Task: estimate the LAK result for lithium aluminum selenide (R3m, No. 160).
Answer: hole effective mass (harmonic mean over directions) 0.804 m0

Q: What does LDA give for Ge4SSe2Te (Pm, No. 6) (-2.25% strain along [010], no Poisson relaxation) (remark: doubtful: the gap is so narrow that the bands may be inverted)?
A: The hole effective mass (harmonic mean over directions) is 0.301 m0.

Task: estimate the PBE result for SbTaO4 (Cmmm, No. 65) (remark: doubtful).
Answer: hole effective mass (harmonic mean over directions) 1.384 m0

Q: What does PBEsol give for ZrSiC2 (P6_3mc, No. 186) (-3% biaxial strain in (0001), no Poisson relaxation)?
A: The hole effective mass (harmonic mean over directions) is 0.567 m0, the elastic strain energy is 30.40 meV/atom and the ⟨σ∥⟩ (tension positive) is -13.03 GPa.

Task: estimate the LAK result for Sr2ZrSnO6 (I4/m, No. 87) (remark: doubtful).
Answer: hole effective mass (harmonic mean over directions) 2.400 m0

Q: What does PBEsol give for pyrochlore Lu2Zr2O7 (Fd-3m, No. 227) (remark: doubtful)?
A: The hole effective mass (harmonic mean over directions) is 1.171 m0.

Q: What does PBEsol give for SrPb2Zr3O9 (Amm2, No. 38)?
A: The hole effective mass (harmonic mean over directions) is 1.696 m0.

Task: estimate the r2SCAN result for ordered Ge0.375Si0.625 (Amm2, No. 38).
Answer: hole effective mass (harmonic mean over directions) 0.179 m0

Q: What does r2SCAN give for rock-salt potassium bromide (Fm-3m, No. 225)?
A: The hole effective mass (harmonic mean over directions) is 1.404 m0 and the melting temperature is 893.2 K.
Experiment gives KBr (Fm-3m) a melting point of 1007 K (CRC Handbook value).

Q: What does LDA give for Mn2SnMoO7 (Cm, No. 8) ((001) biaxial strain, ε = +1%) (remark: doubtful: the gap is so narrow that the bands may be inverted)?
A: The hole effective mass (harmonic mean over directions) is 1.629 m0.

Q: What does PBE+rVV10L+U give for AgCuCr2O4 (C2/m, No. 12) (remark: doubtful)?
A: The hole effective mass (harmonic mean over directions) is 2.460 m0.

Task: estimate the rSCAN result for LaSi2TaO8 (I-4m2, No. 119) (remark: doubtful).
Answer: hole effective mass (harmonic mean over directions) 1.328 m0

Q: What does BLYP give for Y2BiTaO7 (Imma)?
A: The hole effective mass (harmonic mean over directions) is 2.547 m0.

Task: estimate the mBJ result for ordered PbS0.375Se0.625 (Pm, No. 6) (+1.6% biaxial strain in (001), no Poisson relaxation) (remark: doubtful).
Answer: hole effective mass (harmonic mean over directions) 0.203 m0

Task: estimate the PBEsol result for ordered CdS0.75Te0.25 (Cm, No. 8) (4 GPa) (remark: doubtful: it relaxed to a cell whose proportions differ from the given one's by over 8%).
Answer: hole effective mass (harmonic mean over directions) 0.303 m0

Task: estimate the PBE result for Zn3SSeTe (P3m1) (-1.5% biaxial strain in the (0001) plane) (remark: doubtful: the gap is so narrow that the bands may be inverted).
Answer: hole effective mass (harmonic mean over directions) 0.200 m0

Q: What does LDA give for magnesium titanate (I4/mcm, No. 140) (remark: doubtful)?
A: The hole effective mass (harmonic mean over directions) is 0.591 m0.

Q: What does PBEsol give for zircon-type ZrSiO4 ((100) biaxial strain, ε = +1%)?
A: The hole effective mass (harmonic mean over directions) is 2.336 m0, the elastic strain energy is 3.212 meV/atom and the ⟨σ∥⟩ (tension positive) is 5.009 GPa.

Task: estimate the r2SCAN result for SrPbTi2O6 (Imm2, No. 44) (+1.5% strain applied along the [001] axis) (remark: doubtful).
Answer: hole effective mass (harmonic mean over directions) 1.154 m0

Task: estimate the PBE result for chalcopyrite silver aluminum selenide.
Answer: hole effective mass (harmonic mean over directions) 0.371 m0

Task: estimate the PBEsol result for PbZnSSe (P3m1, No. 156).
Answer: hole effective mass (harmonic mean over directions) 0.468 m0

Q: What does PBEsol give for InGa2Al2As5 (Cm, No. 8)?
A: The hole effective mass (harmonic mean over directions) is 0.096 m0.

Q: What does PBE give for a free-standing 2D crystal of Sc2SeTe2 (in-plane uniaxial ε = +3%, ⊥ shortest lattice translation, other dimensions kept constant)?
A: The hole effective mass (harmonic mean over directions) is 0.197 m0, the elastic strain energy is 4.968 meV/atom and the uniaxial stress as force per unit width (positive for tension) is 2.039 N/m.

Task: estimate the r2SCAN result for CdSnMgO3 (Pmm2, No. 25) (12 GPa).
Answer: hole effective mass (harmonic mean over directions) 1.048 m0

Task: estimate the r2SCAN+rVV10 result for BaPbSn2O6 (P4/mmm, No. 123) (remark: doubtful).
Answer: hole effective mass (harmonic mean over directions) 1.428 m0

Q: What does PBE give for potassium hexabromoselenate (Fm-3m, No. 225) (remark: doubtful)?
A: The hole effective mass (harmonic mean over directions) is 1.166 m0.

Q: What does PW91 give for SnSi5C6 (P3m1, No. 156) (1.5 GPa)?
A: The hole effective mass (harmonic mean over directions) is 0.619 m0.

Q: What does RPBE give for ordered Ge0.3Si0.7 (Cm, No. 8) (-2.4% strain along [010], no Poisson relaxation)?
A: The hole effective mass (harmonic mean over directions) is 0.187 m0.

Q: What does PBE+U give for SrAl2TiO6 (R32) (at 5 GPa)?
A: The hole effective mass (harmonic mean over directions) is 1.393 m0.

Task: estimate the LDA result for vanadium oxytrifluoride (P2_1/c, No. 14) ((010) biaxial strain, ε = +1.5%).
Answer: hole effective mass (harmonic mean over directions) 6.155 m0

Q: What does LDA give for InY2AlN4 (P3m1) (+0.5% biaxial strain in the (0001) plane)?
A: The hole effective mass (harmonic mean over directions) is 1.843 m0.

Task: estimate the PBE result for t-hafnium oxide (remark: doubtful).
Answer: hole effective mass (harmonic mean over directions) 1.231 m0